Calculated properties

- calcite-type zinc(II) carbonate, at 5 GPa: r2SCAN hole mass (harmonic mean over directions) 1.624 m_e
- GeSi9 (space group R3m), +1% uniaxial strain along [1-100]: PBE hole mass (harmonic mean over directions) 0.204 m_e, energy relative to the unstrained cell 0.961 meV/atom, uniaxial stress, positive in tension 1.524 GPa
- In$_3$N$_6$Sc$_2$Y (space group #12), +1.5% biaxial strain in the (010) plane, other dimensions held: PW91 (remark: doubtful) hole mass (harmonic mean over directions) 0.573 m_e
- Sn2Hf2S7Se (space group P3m1): PBE+D3(BJ) hole mass (harmonic mean over directions) 0.538 m_e
- GaSe, sheet, +1.5% uniaxial strain along a shortest lattice vector: GLLB-SC (remark: doubtful) hole mass (harmonic mean over directions) 2.667 m_e
- GeN$_8$SiSn$_2$Zn$_4$ (space group #1), -3% biaxial strain in the (001) plane: PW91 hole mass (harmonic mean over directions) 0.490 m_e
- Ba$_2$O$_6$TiZr (space group #123), +1% biaxial strain in the (100) plane: PBE (remark: doubtful) hole mass (harmonic mean over directions) 1.263 m_e
- aluminum orthotantalate (space group #12), -1% biaxial strain in the (001) plane: PBE hole mass (harmonic mean over directions) 2.586 m_e
- O$_6$Si$_2$Zr (space group #21): PBE (remark: doubtful) hole mass (harmonic mean over directions) 1.998 m_e
- GeHfO$_8$Si$_2$ (space group #71): r2SCAN hole mass (harmonic mean over directions) 1.514 m_e
- tungstia (space group #63), -3% uniaxial strain along [100]: PBEsol (remark: doubtful) hole mass (harmonic mean over directions) 1.621 m_e
- AgF$_2$Li (space group #31): PBE (remark: doubtful) hole mass (harmonic mean over directions) 2.476 m_e
- LiLaSb2O7 (space group I-4m2), -3% biaxial strain in the (001) plane: SCAN (remark: doubtful) hole mass (harmonic mean over directions) 3.298 m_e
- BiCuO$_2$ (space group #156), at 4 GPa: PBE (remark: doubtful) hole mass (harmonic mean over directions) 1.704 m_e
- CdI2-type MgI2 (space group P-3m1), +2.4% biaxial strain in the (0001) plane: LDA hole mass (harmonic mean over directions) 0.573 m_e
- Mg$_5$PbS$_2$Se$_4$ (space group #8): r²SCAN+rVV10 hole mass (harmonic mean over directions) 0.776 m_e
- aluminum orthoniobate (space group #60), -1.2% biaxial strain in the (001) plane: PBEsol (remark: doubtful) hole mass (harmonic mean over directions) 1.450 m_e
- 2H-WSe2 (space group P63/mmc), -1% uniaxial strain along [1-100]: optB88-vdW hole mass (harmonic mean over directions) 0.829 m_e; vs experiment: WSe2 (monolayer, P63/mmc): hole mass 0.45 m_e (monolayer, temperature dependence of Shubnikov-de Haas oscillation amplitude)
- InAl5As6 (space group Pmm2): r2SCAN hole mass (harmonic mean over directions) 0.392 m_e, shear modulus (Hill average) 41.86 GPa, Young's modulus (Hill average) 105.4 GPa, Poisson's ratio (Hill average) 0.258, Vickers hardness (empirical estimate) 6.322 GPa
- MgZn4O5 (space group R3m), +4.5% biaxial strain in the (0001) plane: PBE hole mass (harmonic mean over directions) 0.602 m_e, energy relative to the unstrained cell 34.82 meV/atom, mean in-plane stress, positive in tension 9.725 GPa
- Ba$_3$S$_7$Zr$_2$ (space group #139), -1.6% biaxial strain in the (001) plane: r²SCAN+D3(BJ)-ATM hole mass (harmonic mean over directions) 0.843 m_e, energy relative to the unstrained cell 6.711 meV/atom, mean in-plane stress, positive in tension -2.622 GPa
- lithium tetrabromogallate (space group #65), on the lattice of LiAlBr4: LDA hole mass (harmonic mean over directions) 0.949 m_e
- 6H-carborundum (space group #186), +3.6% shear strain between [11-20] and [0001]: PBE hole mass (harmonic mean over directions) 0.603 m_e, energy relative to the unstrained cell 6.807 meV/atom, shear stress 5.758 GPa; vs experiment: unstrained SiC (6H, P63mc): hole mass 1 m_e
- ordered Ge$_{0.5}$Si$_{0.5}$O$_2$ (space group #8), -2% biaxial strain in the (100) plane: PBEsol (remark: doubtful) hole mass (harmonic mean over directions) 4.195 m_e
- Ba$_2$F$_6$OTi (space group #9), +3% uniaxial strain along [010]: PBEsol (remark: doubtful) hole mass (harmonic mean over directions) 1.463 m_e
- CdO$_8$W$_2$Zn (space group #3), -0.8% biaxial strain in the (100) plane: PBEsol+U (remark: doubtful) hole mass (harmonic mean over directions) 1.176 m_e
- ordered Mg$_{0.25}$Zn$_{0.75}$O (space group #6): PBE+D3 hole mass (harmonic mean over directions) 0.647 m_e
- Lu$_4$O$_{12}$Ti$_3$ (space group #148), -3% biaxial strain in the (0001) plane, other dimensions held: PBEsol (remark: doubtful) hole mass (harmonic mean over directions) 1.655 m_e
- antifluorite sodium monoxide, +1.5% shear strain between [001] and [110]: r²SCAN+D3(BJ) (remark: doubtful) hole mass (harmonic mean over directions) 5.259 m_e
- ZrSiC2 (space group P63mc), +1.2% biaxial strain in the (0001) plane: PBEsol hole mass (harmonic mean over directions) 0.771 m_e, energy relative to the unstrained cell 3.501 meV/atom, mean in-plane stress, positive in tension 3.750 GPa
- Cs$_2$MnSnTe$_4$ (space group #70): BLYP hole mass (harmonic mean over directions) 0.348 m_e, largest spin moment on one atom 4.563 μB
- Cl$_4$CuK$_2$ (space group #123), on the lattice of K2PdCl4: r2SCAN (remark: doubtful) hole mass (harmonic mean over directions) 1.905 m_e